Calculated properties

Formula; Symmetry; System; Method; Remark; Result; experimental value
LaAgMgCd4; #123; -; HSE12s; -; theoretical band-gap energy 0.00 eV; -
Rh2AgIn3; #123; -; DFT-PBEsol; -; formation energy from the elements -0.27 eV per atom; -
InGa2P2Sb; #44; -1.5% uniaxial strain along [010]; hybrid DFT (HSE06); -; lowest ω_opt(Γ) (< 0 if imaginary) 53.05 cm-1; -
GeO2; #33; +1% uniaxial strain along [100], other dimensions held; DFT (r2SCAN); without LO-TO splitting; maximum zone-center phonon frequency (no LO-TO splitting) 950 cm-1; unstrained GeO2 (rutile-type, P42/mnm): highest zone-centre phonon 873 cm⁻¹ (300 K, micro-Raman spectroscopy)
InBN2; P-4m2; -; DFT-PBEsol; -; lowest ω_opt(Γ) (< 0 if imaginary) 243.8 cm-1; -
BaVN3; Cmcm; at 16 GPa; N12; -; D(E) averaged from about 0.2 eV below to about 0.2 eV above EF 0.241 states/eV per atom; -
PbSiO4; #20; -; DFT (r2SCAN); -; "Voigt–Reuss–Hill shear modulus 12.74 GPa; Hill Young's modulus EH 31.15 GPa; largest normal-mode wavenumber at the simulation cell's Brillouin-zone center 1001 cm-1; isotropic Poisson ratio (VRH) 0.223; polycrystalline longitudinal sound velocity 2.525 km/s; shear sound speed (polycrystalline) 1.507 km/s"; -
CsMg4PAs2; #123; +1% biaxial strain in the (100) plane; DFT (r2SCAN); -; static dielectric constant 12.7; -
tetragonal YC2; #139; +2% uniaxial strain along [110]; N12; without LO-TO splitting; maximum zone-center phonon frequency (no LO-TO splitting) 1716 cm-1; -
IrPt3; Pm-3m; on the lattice of IrRh3; AM05; doubtful; mean Fermi velocity ⟨vF⟩ 4.050 10⁵ m/s; -
MnSnF6; #148; -; DFT (r2SCAN); "not the ground state; doubtful: two programs disagree under PBEsol"; volume 14.5 Å³/atom; volume 14.93 Å³/atom (diffraction)
Cs2TiSe3; Cmcm; -1% biaxial strain in the (010) plane; hybrid DFT (HSE06); -; "lattice parameter a 12.99 angstrom; b lattice parameter 9.534 angstrom; lattice parameter c 6.801 angstrom; density ρ 4.340 g/cm³; mean nearest-neighbour (NN) spacing 2.832 angstrom; shortest Se nearest-neighbour distance 2.349 angstrom"; -